DFT results

compound & symmetry & case & theory & result & experimental value \\
\hline
Na2SnCl4 & Cmmm & - & at 0 K, the Pockels tensor & largest linear electro-optic coefficient at constant strain 0.00 pm/V; clamped n³r/ε in the optimal direction (ε parallel to the applied field) 0.00 pm/V; maximum n³r (clamped) 0.00 pm/V & - \\
Ta$_{2}$AgNaO$_{6}$ & R3 & - & HSE06 & calculated E$_{g}$^dir 3.71 eV & - \\
Bi$_{3}$Ba & Pm-3m & - & r2SCAN & enthalpy of formation -0.53 eV/atom & - \\
BiRuTe & P21/c & start: r²SCAN & GW (G0W0@r2SCAN) & calculated energy gap 0.67 eV & - \\
BaPtH4 & P21/c & - & r2SCAN+rVV10 & enthalpy of formation -0.64 eV/atom & - \\
CoO$_{2}$H & Pnnm & spin polarisation off & r2SCAN+U & calculated density 5.61 g/cc & CoO2H (R-3m): density = 4.72 g/cm³ \\
Fr2HfCl6 & Fm-3m & - & r2SCAN & electronic part of the relative permittivity at the r²SCAN level 2.76 & - \\
K$_{2}$CaC$_{2}$O$_{6}$ & R-3m & - & HSE06 & volume 14.0 Å³/atom & volume = 13.83 Å³/atom (diffraction) \\